First-principles data

Pd2Ir3CoY8 (Pm)
functional: DFT-r2SCAN
volume per atom: 22.5 Å3/atom

Au3Pd8 (C2/m)
functional: MACE-MPA-0 (machine-learned potential)
volume per atom: 16.2 Å3/atom

Zn4Mg4Te3Se5 (P1)
functional: PET-OMat-S+D3(BJ) (machine-learned potential)
volume per atom: 26.5 Å3/atom

CaPdRhGeP (C2)
functional: BEEF-vdW
volume per atom: 17.8 Å3/atom

SnBa4Si3Ge4 (P1)
functional: PET-OMat-S (machine-learned potential)
volume per atom: 28.7 Å3/atom

L1₂-ordered AgPd3
functional: DFT-PBEsol
volume per atom: 15.0 Å3/atom

Mg2SeI2 (R-3m)
functional: MACE-MPA-0+D3(BJ) (machine-learned potential)
volume per atom: 27.3 Å3/atom

Ga4PSb3 (P-43m)
functional: DFT-r2SCAN
volume per atom: 26.5 Å3/atom

Na4RbCsP2 (Pmm2)
functional: DFT-PBEsol
volume per atom: 30.2 Å3/atom

Ni4Ti3Si4 (Immm)
functional: PET-OMat-S (machine-learned potential)
volume per atom: 13.0 Å3/atom

Mg2Cd3S4Se (Imm2)
functional: DFT-r2SCAN
volume per atom: 19.9 Å3/atom

BiYSe (P4/nmm)
functional: DFT-r2SCAN
volume per atom: 27.1 Å3/atom

Ag6RbCsTe4 (C2/m)
functional: HISS+SOC
volume per atom: 39.2 Å3/atom

Zn2MgN2 (P-3m1)
functional: WC
volume per atom: 10.9 Å3/atom

NiRu (P3m1)
functional: PET-OMat-S (machine-learned potential)
volume per atom: 12.5 Å3/atom

Zn3STe2 (Cc)
functional: DFT-PBEsol
volume per atom: 24.6 Å3/atom

Ni3V (P6_3/mmc)
functional: MACE-MPA-0 (machine-learned potential)
volume per atom: 11.2 Å3/atom
expt.: Ni3V (I4/mmm): volume = 11.14 Å³/atom (diffraction)

ZrMnAgS4 (Imma)
functional: DFT-PBEsol
remark: not the ground state
volume per atom: 19.7 Å3/atom

Cu8Li (C2/m)
functional: DFT-PBEsol
volume per atom: 11.3 Å3/atom

Ca3SrGe2S8 (C2)
functional: DFT-HSE06
volume per atom: 25.8 Å3/atom

Nb8Ti (C2/m)
functional: DFT-PBEsol
volume per atom: 17.3 Å3/atom

TaInO3 (C2/m)
functional: DFT-r2SCAN
volume per atom: 17.0 Å3/atom

AlIrTh (P-62m)
functional: DFT-PBEsol
volume per atom: 20.1 Å3/atom

AlGa3PN2As (Pm)
functional: rMS-RPBEl
volume per atom: 16.0 Å3/atom